When cubic Ni8H in Fm-3m is calculated with r2SCAN, the maximum atomic magnetic moment μ_max is 0.86 Bohr magnetons, the μ_0M_s is 0.73 T, the absolute spin polarisation at the Fermi level is 79 % and the FM stabilisation energy against the most favourable competing order is 84 meV per magnetic atom.

When tetragonal Mn2CoCuSb2 in P-4m2 is calculated with r2SCAN, the maximum atomic magnetic moment μ_max is 3.89 Bohr magnetons, the μ_0M_s is 0.90 T, the absolute spin polarisation at the Fermi level is 68 % and the FM stabilisation energy against the most favourable competing order is 124 meV per magnetic atom.

We ran PBE on orthorhombic CeIr3Si2 in Imma and found that its maximum atomic magnetic moment μ_max is 0.59 Bohr magnetons, its μ_0M_s is 0.00 T, its absolute spin polarisation at the Fermi level is 0.0 % and its FM stabilisation energy against the most favourable competing order is -3 meV per magnetic atom.

We ran r2SCAN+U+rVV10 on monoclinic V(OH)3 in Cc and found that its maximum atomic magnetic moment μ_max is 1.56 Bohr magnetons, its μ_0M_s is 0.45 T and its FM stabilisation energy against the most favourable competing order is 3.1 meV per magnetic atom.

We ran r2SCAN+U on BaMnO2 in R-3m and found that its maximum atomic magnetic moment μ_max is 4.38 Bohr magnetons, its μ_0M_s is 0.00 T and its FM stabilisation energy against the most favourable competing order is -0.7 meV per magnetic atom.

When EuCl2 in Pnma is calculated with r2SCAN, the maximum atomic magnetic moment μ_max is 6.89 Bohr magnetons, the μ_0M_s is 1.08 T and the FM stabilisation energy against the most favourable competing order is 2 meV per magnetic atom.

When monoclinic Mn2CrBrCl5 in Cm is calculated with r2SCAN+U+rVV10 (remark: the magnetic order is undecided), the maximum atomic magnetic moment μ_max is 4.46 Bohr magnetons, the μ_0M_s is 0.00 T and the FM stabilisation energy against the most favourable competing order is -4 meV per magnetic atom.

We ran r2SCAN+U on monoclinic Pb4Fe2O7 in C2/m and found that its maximum atomic magnetic moment μ_max is 3.76 Bohr magnetons, its μ_0M_s is 0.00 T and its FM stabilisation energy against the most favourable competing order is -199 meV per magnetic atom.

When trigonal MnC3Se in P-3m1 is calculated with r2SCAN+rVV10, the maximum atomic magnetic moment μ_max is 4.20 Bohr magnetons, the μ_0M_s is 0.00 T, the absolute spin polarisation at the Fermi level is 0.0 % and the FM stabilisation energy against the most favourable competing order is -246 meV per magnetic atom.

We ran r2SCAN+U on rhombohedral NiMnAl2O6 in R3 and found that its maximum atomic magnetic moment μ_max is 2.62 Bohr magnetons and its FM stabilisation energy against the most favourable competing order is -48 meV per magnetic atom.

We ran r2SCAN on tetragonal Rb3Mn4CuP4 in I4/mmm and found that its maximum atomic magnetic moment μ_max is 3.91 Bohr magnetons, its μ_0M_s is 0.00 T and its FM stabilisation energy against the most favourable competing order is -448 meV per magnetic atom.

We ran PBE on Rb2Mn5S6 in F222 and found that its maximum atomic magnetic moment μ_max is 3.68 Bohr magnetons and its μ_0M_s is 0.18 T.

In the lab, Y2Fe17C3 (phase not stated) shows a saturation magnetisation of 1.26 T. When rhombohedral Y2Fe17C3 in R-3m is calculated with r2SCAN, the maximum atomic magnetic moment μ_max is 3.00 Bohr magnetons, the μ_0M_s is 1.78 T, the absolute spin polarisation at the Fermi level is 39 % and the FM stabilisation energy against the most favourable competing order is 137 meV per magnetic atom.

Measurements on Fe5Si3 (D8_8 (Mn5Si3 type), P63/mcm) find an ordered moment of 1.55 μB (for Fe, 0 K, 6g site). Measurements on Fe5Si3 (P63/mcm) find a saturation magnetisation of 0.75 T. We ran r2SCAN on orthorhombic Fe5Si3 in Cmcm and found that its maximum atomic magnetic moment μ_max is 2.45 Bohr magnetons, its μ_0M_s is 0.00 T, its absolute spin polarisation at the Fermi level is 0.0 % and its FM stabilisation energy against the most favourable competing order is -8.8 meV per magnetic atom.

When monoclinic Mn2FeBe3 in C2/m is calculated with r2SCAN, the maximum atomic magnetic moment μ_max is 2.75 Bohr magnetons, the μ_0M_s is 1.48 T, the absolute spin polarisation at the Fermi level is 50 % and the FM stabilisation energy against the most favourable competing order is 90 meV per magnetic atom.

When monoclinic K2Mn3S4 in Cm is calculated with r2SCAN, the maximum atomic magnetic moment μ_max is 4.00 Bohr magnetons, the μ_0M_s is 0.00 T and the FM stabilisation energy against the most favourable competing order is -313 meV per magnetic atom.

We ran r2SCAN+U on rhombohedral NiRuCl6 in R-3 and found that its maximum atomic magnetic moment μ_max is 1.65 Bohr magnetons and its μ_0M_s is 0.00 T.

We ran r2SCAN on YScFe4B4 in P4/mmm and found that its maximum atomic magnetic moment μ_max is 1.85 Bohr magnetons, its μ_0M_s is 0.00 T, its absolute spin polarisation at the Fermi level is 0.0 % and its FM stabilisation energy against the most favourable competing order is -6 meV per magnetic atom.

When NaU2Cl6 in P-3 is calculated with r2SCAN+U (remark: the magnetic order is undecided), the maximum atomic magnetic moment μ_max is 3.15 Bohr magnetons, the μ_0M_s is 0.37 T, the absolute spin polarisation at the Fermi level is 100 % and the FM stabilisation energy against the most favourable competing order is 3 meV per magnetic atom.

Experiment gives FeCo (Pm-3m) an ordered moment of 2.8 μB (for Fe, ordered alloy, approximate, neutron diffraction and magnetization) and a saturation magnetisation of 2.433 T (wairauite). When B2 FeCo is calculated with r2SCAN, the maximum atomic magnetic moment μ_max is 3.09 Bohr magnetons, the μ_0M_s is 2.46 T, the absolute spin polarisation at the Fermi level is 18 % and the FM stabilisation energy against the most favourable competing order is 339 meV per magnetic atom.

We ran r2SCAN+rVV10 on rhombohedral Rb2SmTiSe4 in R-3m (remark: 4f moments left out) and found that its maximum atomic magnetic moment μ_max is 0.88 Bohr magnetons, its μ_0M_s is 0.00 T and its FM stabilisation energy against the most favourable competing order is -3 meV per magnetic atom.

Measurements on FeO (Fm-3m) find an ordered moment of 4.03 μB (for Fe, for the composition Fe₀.₉₉O, at 8 K, by neutron diffraction, on a powder). We ran r2SCAN+U+rVV10 on FeO in Immm (remark: the magnetic order is undecided) and found that its maximum atomic magnetic moment μ_max is 3.45 Bohr magnetons and its μ_0M_s is 0.00 T.

In experiments on RbNiCl3 (P63/mmc), the ordered moment is 1.6 μB (for Ni, extrapolated to 0 K). When cubic RbNiCl3 in Pm-3m is calculated with r2SCAN+rVV10, the maximum atomic magnetic moment μ_max is 1.52 Bohr magnetons, the μ_0M_s is 0.00 T and the FM stabilisation energy against the most favourable competing order is -222 meV per magnetic atom.

When monoclinic Cs3CuNiO5 in C2/m is calculated with r2SCAN, the maximum atomic magnetic moment μ_max is 0.93 Bohr magnetons, the μ_0M_s is 0.00 T and the FM stabilisation energy against the most favourable competing order is -1 meV per magnetic atom.